formula  space group  case  theory  result  lab value
(151)-oriented Rb2Co3Ga13 surface  Amm2, no. 38  -  r2SCAN+rVV10  E_surf 0.98 J m-2  -
Si2Sb2H7  P-1, no. 2  -  r²SCAN  B_0 4 GPa  -
YbIrIn  Pnma, no. 62  -  r²SCAN  B_0 106 GPa  -
(0001)-oriented Lu2Tc3Ge surface  P63/mmc, no. 194  -  RPBE  DFT-RPBE adsorption energy E_ads of N -0.86 eV; DFT-RPBE adsorption energy E_ads of O -0.78 eV; RPBE adsorption energy difference E_ads(N) − E_ads(O) -0.08 eV  -
Co2VIn  Fm-3m, no. 225  -  r²SCAN  shear modulus 82 GPa; Young's modulus 211 GPa  -
RaSiO3  C2/c, no. 15  -  HSE06  computed band gap E_g 5.75 eV  -
Hf2Ge2SbTe  P4/nmm  -  r2SCAN+rVV10  computed band gap E_g 0.00 eV  -
KBiO3  P-31c  -  r²SCAN  shear modulus 25 GPa; Young's modulus 65 GPa  -
sodalite-type Mg4P6N12S  -  -  r²SCAN  net magnetic moment μ 0.00 μB per atom  -
Cu2O  Pn-3m  -  HSE06  cell volume per atom 13.1 Å^3/atom  volume = 12.96 Å³/atom (diffraction)
ScVC2  R-3m, no. 166  -  r²SCAN  density ρ 4.77 g/cm3; E_hull (compound itself excluded from the hull) 81 meV/atom; atomization energy per atom 6.54 eV atom⁻¹; electronic DOS g(E_F) 0.18 per eV per atom  -
ZnB2O4 (zinc metaborate)  I-4, no. 82  -  r²SCAN  B_0 201 GPa  -
Rb2KRh2I9  P-3m1  -  vdW-DF-cx  density ρ 4.96 g/cm3; E_hull (compound itself excluded from the hull) 28 meV/atom  -
Ga4SnSe7  Pc, no. 7  -  HSE06  computed direct gap E_g^dir 2.72 eV; computed band gap with SOC 2.58 eV  band gap = 2.55 eV (monoclinic, single crystal), band gap = 2.55 eV
CoNi15Cu4  Cmme, no. 67  -  r²SCAN  maximum atomic magnetic moment μ_max 2.01 μB; volume magnetization μ_0M 0.68 T; absolute spin polarisation at the Fermi level 69 %; energy advantage of parallel spin alignment over the best alternative arrangement 10 meV per magnetic atom  -
Dy2CrO6  C2/c, no. 15  -  r²SCAN  shear modulus 39 GPa; Young's modulus 105 GPa  -
CaOs2B2  Fddd, no. 70  compare: mixture  BEEF-vdW against the same mixture relaxed again  formation energy from competing phases (BEEF-vdW) 55 meV/atom  -
(10-2)-oriented CaYGaGeO6 surface  P21, no. 4  -  r2SCAN+rVV10  E_surf 1.84 J m-2  -
(102)-oriented SrY2Ga2O7 surface  I4/mmm, no. 139  -  r2SCAN+rVV10  E_surf 1.39 J m-2  -
NaLu2AgO4  P-3m1, no. 164  -  r2SCAN+rVV10, without spin-orbit coupling, averaged at 300 K, over all directions  average hole effective mass 3.00 m_0  -
Rh2TlAs2  P4/nmm, no. 129  -  r²SCAN  B_0 73 GPa  -
CoPdO2 (palladium cobalt oxide)  C2/m, no. 12  -  r2SCAN+U  density ρ 7.55 g/cm3; E_hull (compound itself excluded from the hull) 161 meV/atom  -
Na3B4C32  P2/m, no. 10  -  r²SCAN  shear modulus 78 GPa; Young's modulus 189 GPa  -
Ca4CdO5  I4/m, no. 87  -  r2SCAN+rVV10  density ρ 4.35 g/cm3; E_hull (compound itself excluded from the hull) 0 meV/atom; atomization energy per atom 5.34 eV atom⁻¹  -